DFT (PBEsol) predicts that the (100) surface of Sr2MgRhO6 [I4/m] (8.3 Å film) (remark: not the ground state; doubtful) has a total magnetic moment per atom of 0.2 μB per atom.
DFT (r2SCAN) predicts that Ti2MnSe6 [C2/m, No. 12] has a total magnetic moment per atom of 0.3 μB per atom.
optPBE-vdW gives the (11-20) surface of FeCo3Ni3 [R3m] (6.1 Å film) a total magnetic moment per atom of 1.4 μB per atom.
DFT (PBEsol) gives the (100) HfFe4Ge2 surface [P42/mnm, No. 136] (6.9 Å film) a total magnetic moment per atom of 0.7 μB per atom.
PBEsol+SOC gives NdRh2Ge2 [I4/mmm, No. 139] a total magnetic moment per atom of 0.7 μB per atom. Experiment gives it a saturation moment per atom of 0.518 μB (in a saturating field, 4.2 K, extraction magnetometry).
hybrid DFT (HSE06) predicts that V2MnBr6 [C2/m] (remark: not the ground state) has a total magnetic moment per atom of 1.2 μB per atom.
DFT (r2SCAN) gives Sc2Co3Cu4 [Fmmm, No. 69] a total magnetic moment per atom of 0.4 μB per atom.
HISS gives the (11-20) surface of CoNi3Cu2 [P3m1] (7.4 Å film) a total magnetic moment per atom of 0.8 μB per atom.
hybrid DFT (HSE06) predicts that cubic Cs2AgFeCl6 (remark: not the ground state) has a total magnetic moment per atom of 0.5 μB per atom.
hybrid DFT (HSE06) gives the (110) K2MnHgCl6 surface [P-1, No. 2] (3.6 Å film) (remark: not the ground state) a total magnetic moment per atom of 0.5 μB per atom.
hybrid DFT (HSE06) gives the (001) surface of In2VO5 [Cmcm] (15.4 Å film) a total magnetic moment per atom of 0.1 μB per atom.
hybrid DFT (HSE06) predicts that the (100) La2Cr2CSi2 surface [I4/mmm, No. 139] (7.9 Å film) has a total magnetic moment per atom of 0.6 μB per atom.
hybrid DFT (HSE06) predicts that Mn3Cr8Si5 [Pm-3m, No. 221] has a total magnetic moment per atom of 1.2 μB per atom.
DFT (r2SCAN) gives the (100) surface of YMnGe [P4/nmm] (11.8 Å film) a total magnetic moment per atom of 1.1 μB per atom.
DFT (PBEsol) predicts that the (010) ZrVS4 surface [Pc, No. 7] (12.0 Å film) has a total magnetic moment per atom of 0.2 μB per atom.
DFT (PBEsol) gives the (11-20) TiCo2Al2 surface [R3m, No. 160] (8.2 Å film) (remark: doubtful: the cells may differ in a second way, such as a distortion that only some of them made, so their differences needn't come from the stated change) a total magnetic moment per atom of 0.1 μB per atom.
HISS predicts that the (100) Fe4Ni5 surface [I4/mmm, No. 139] (7.5 Å film) has a total magnetic moment per atom of 1.9 μB per atom.
r2SCAN+rVV10 predicts that Ni4Pd [Immm, No. 71] has a total magnetic moment per atom of 0.7 μB per atom.
HISS gives the (110) Mn2IrSi surface [F-43m, No. 216] (6.1 Å film) a total magnetic moment per atom of 2.1 μB per atom.
DFT (PBEsol) gives Cu2CoGeO5 [C2/m, No. 12] a total magnetic moment per atom of 0.3 μB per atom.
WC predicts that Zr2VCu3 [R-3m, No. 166] has a total magnetic moment per atom of 0.2 μB per atom.
r2SCAN+rVV10 predicts that the (100) Co3Ga surface [I4/mmm, No. 139] (7.2 Å film) has a total magnetic moment per atom of 1.3 μB per atom.
DFT (r2SCAN) predicts that Fe3CoPtNi [Amm2] has a total magnetic moment per atom of 1.9 μB per atom.
hybrid DFT (HSE06) predicts that SmScO3 [Pnma, No. 62] has a total magnetic moment per atom of 1.0 μB per atom.